Computed values

Within hybrid DFT (HSE06), wurtzite ZnTe (P63mc) is found to have a volume per atom of 29.0 Å³ per atom. Experimentally, it has a volume of 27.59 Å³/atom (diffraction).

AuBa$_2$Sb (Fm$\bar{3}$m) was studied in optB88-vdW, where its volume per atom equals 36.1 Å³ per atom.

BiScPbSrO$_6$ (R3) was studied in SevenNet-l3i5+D3(BJ) (machine-learned potential), where its bulk modulus K equals 123 GPa.

Within hybrid DFT (HSE06), a neutral H vacancy (4-fold site) in LuCoH3 (Cmcm) (30-atom cell, from the pure elements) (remark: doubtful: it includes the strain energy of another functional's geometry) is found to have an energy of formation of 1.01 eV.

Within DFT-LDA, Ca2PdNi3As4 (P-4m2) is found to have a density of states N(E) averaged over approximately E$_F$ ± 0.4 eV of 0.565 states/eV per atom.

Within PBEsol+DMFT, Ni$_4$HfP$_2$ (P4$_2$/mnm) is found to have a highest long-lived on-site d-electron moment in the paramagnetic (PM) phase of 0.077 μ_B, a maximum instantaneous local moment of a d shell of 0.993 μ_B and a quasiparticle mass enhancement 1/Z of 1.282.

Sn$_5$AuSb$_4$ (I4/mmm) was studied in PET-OMAD-S (machine-learned potential), where its volume per atom equals 26.9 Å³ per atom.

Within hybrid DFT (HSE06), Sn$_4$CaO$_9$ (C2) is found to have a mean Sn–neighbor distance (4 nearest neighbors) of 1.990 Å.

Within DFT (PBEsol), a neutral V$_{\mathrm{Cd}}$ center (site 2 of 5) in ZnCd$_5$S$_3$Se$_3$ (Cm) (24 atoms per supercell) (remark: doubtful) is found to have a total magnetic moment per cell of 0.333 μ_B and a largest on-site spin moment of 0.080 μ_B.

Within MS-PBEl, a (11$\bar{2}$0)-oriented Al$_3$GaAs$_3$Sb surface (P3m1) (4.1 Å thick film) is found to have a CBM depth below vacuum of 3.58 eV.

Within DFT (PBEsol), CuZrP2 (P4/nmm) is found to have an elastic stiffness coefficient c$_{33}$ of 229.8 GPa, an elastic stiffness coefficient c$_{44}$ of 64.70 GPa, a Poisson's ratio (Voigt–Reuss–Hill average) of 0.294, an aggregate compressional wave velocity V$_P$ of 6.337 km/s, a polycrystalline shear wave velocity of 3.425 km/s and a Debye characteristic temperature from elastic data of 465.5 K.

Within hybrid DFT (HSE06), a neutral Ni vacancy (6-fold site) in AgNi5Te8 (I-4m2) (28-atom cell) is found to have a density of states N(E) averaged over approximately E$_F$ ± 0.4 eV of 0.485 states/eV per atom.

A (110) slab of BiMnO$_4$ (roughly 8 angstroms thick, using the ordered phase's crystallographic axes, outermost oxygen atoms replaced by selenium) was studied in DFT-LDA, where its density of states N(E) averaged over approximately E$_F$ ± 0.2 eV equals 0.348 states/eV per atom, its electron spin polarization in an energy window around E$_F$ equals 94.88 % and its largest on-site spin moment equals 3.483 μ_B.

Within r2SCAN+SOC, a neutral V$_{\mathrm{Zn}}$ center (14-fold site) in SnZn$_2$Ru$_4$Ge (P4/mmm) (32 atoms per supercell) is found to have a density of states N(E) averaged over approximately E$_F$ ± 0.4 eV of 0.968 states/eV per atom.

Within DFT (r2SCAN), a neutral V$_{\mathrm{Sr}}$ center in Ru$_2$SrNaO$_6$ (Pmc2$_1$) (40 atoms per supercell) (remark: doubtful) is found to have a density of states N(E) averaged over approximately E$_F$ ± 0.4 eV of 0.351 states/eV per atom, an electron spin polarization in an energy window around E$_F$ of 37.44 % and a total magnetic moment per cell of 19.68 μ_B.

A neutral P$_{\mathrm{As}}$ center (site 4 of 5) in GaIn$_7$P$_3$As$_5$ (P1) (32 atoms per supercell) was studied in DFT (r2SCAN), where its computed largest E$_g$ near the Fermi energy equals 0.472 eV and its computed E$_{gap}$ (HOMO-LUMO) equals 0.472 eV.

Within r2SCAN+D3(BJ)-ATM, Y substituting for Hf in HfNb3O6 (R-3) (1 in 4) (remark: doubtful: the cell isn't fully relaxed) is found to have a substitutional energy of 0.49 eV.

Within HSE06+D3(BJ), an atomically thin sheet of ThSrBr$_6$ (Pmma) (2L) is found to have an electron effective mass of 1.46 mₑ.

a (101)-oriented ZnCu$_2$I$_4$ surface (I$\bar{4}$2m) (21.3 Å thick film) was studied in hybrid DFT (HSE06), where its CBM depth below vacuum equals 2.98 eV.

Ga$_3$AlHf$_8$S$_2$ (P1) was studied in PET-OMAD-S (machine-learned potential), where its formation energy per atom equals -0.77 eV/atom.

A Sb$_{\mathrm{Hg}}$ center (site 1 of 2) in HgMgSe$_2$ (P1) (site fraction 1/8) was studied in DFT (r2SCAN), where its substitutional energy equals 1.29 eV.

Within rMS-RPBEl, AgCuTi$_2$Zr$_2$ (Pm) is found to have a density of states N(E) averaged over approximately E$_F$ ± 0.4 eV of 0.774 states/eV per atom.

The (11-20) surface of In2Al2P3As (P3m1) (10.1 Å film) was studied in r2SCAN+D3(BJ)-ATM, where its IP equals 5.64 eV.

Within PET-OMAD-S (machine-learned potential), a (010)-oriented Ga$_3$NP$_2$ surface (Imm2) (10.9 Å thick film) is found to have a γ$_{surf}$ of 0.87 J m⁻².